Simulation summary

Task: estimate the HSE06 result for CoRh6Ir (space group P4/mmm).
Answer: theoretical bandgap 0.00 eV

Q: What does HSE06 give for monoclinic Zr4EuCa3O12 (space group Pm)?
A: The theoretical bandgap is 1.89 eV.

Q: What does HSE06 give for tetragonal RhZnCuF6 (space group P42nm)?
A: The theoretical bandgap is 1.28 eV.

Task: estimate the r2SCAN result for rhombohedral Zn2Ba2CsF9 (space group R3m).
Answer: theoretical bandgap 5.81 eV

Task: estimate the HSE06 result for NiPdSe3 (space group P21/m).
Answer: theoretical bandgap 0.00 eV

Task: estimate the HSE06 result for tetragonal Au2AgCu (space group I4/mmm).
Answer: theoretical bandgap 0.00 eV

Task: estimate the HSE06 result for tetragonal LaSe2 (space group I4/mmm).
Answer: theoretical bandgap 0.00 eV
Experiment gives LaSe2 (P21/c) a band gap of 1.06 eV (film, optical transmission).

Q: What does HSE06 give for monoclinic CuAg3Br6 (space group P21/c)?
A: The theoretical bandgap is 0.00 eV.

Q: What does r²SCAN+U give for tetragonal CrCuTeO6 (space group P42nm)?
A: The theoretical bandgap is 0.00 eV.

Task: estimate the HSE06 result for K2Ac2IrO7 (space group R-3c).
Answer: theoretical bandgap 1.94 eV

Task: estimate the HSE06 result for tetragonal VHoO4 (space group I41/a) (remark: 4f levels left out).
Answer: theoretical bandgap 4.32 eV
Experiment gives VHoO4 (I41/amd) a band gap of 3.79 eV (optical absorption).

Task: estimate the HSE06 result for monoclinic MnCdH2Cl8 (space group C2/m).
Answer: theoretical bandgap 1.86 eV

Task: estimate the HSE06 result for RaFeBr4 (space group I4122).
Answer: theoretical bandgap 3.54 eV

Q: What does HSE06 give for trigonal Ce2CsCl6 (space group P-31m)?
A: The theoretical bandgap is 0.77 eV.

Task: estimate the HSE06 result for Ca2Hf3O8 (space group C2/m).
Answer: theoretical bandgap 5.82 eV

Q: What does HSE06 give for tetragonal KFrS (space group P4/nmm)?
A: The theoretical bandgap is 2.95 eV.

Q: What does HSE06 give for tetragonal CoK5PoO2 (space group P4/mmm)?
A: The theoretical bandgap is 2.17 eV.

Q: What does r2SCAN give for orthorhombic Al5Cu5Sr2 (space group Amm2)?
A: The theoretical bandgap is 0.00 eV.

Task: estimate the r²SCAN+rVV10 result for La2AsSe (space group R-3m).
Answer: theoretical bandgap 0.00 eV

Q: What does HSE06 give for tetragonal Pd2EuSb2 (space group P4/nmm)?
A: The theoretical bandgap is 0.00 eV.
As measured, it has a band gap of 0 eV (metallic, no gap).

Task: estimate the HSE06 result for trigonal Nb4Eu5O15 (space group P-3m1).
Answer: theoretical bandgap 0.71 eV

Task: estimate the HSE06 result for monoclinic Sr3B2S6 (space group C2/c).
Answer: theoretical bandgap 3.29 eV

Q: What does HSE06 give for Ba2AsAt (space group R-3m)?
A: The theoretical bandgap is 1.87 eV.

Task: estimate the HSE06 result for monoclinic CuPSe4 (space group C2/c).
Answer: theoretical bandgap 1.28 eV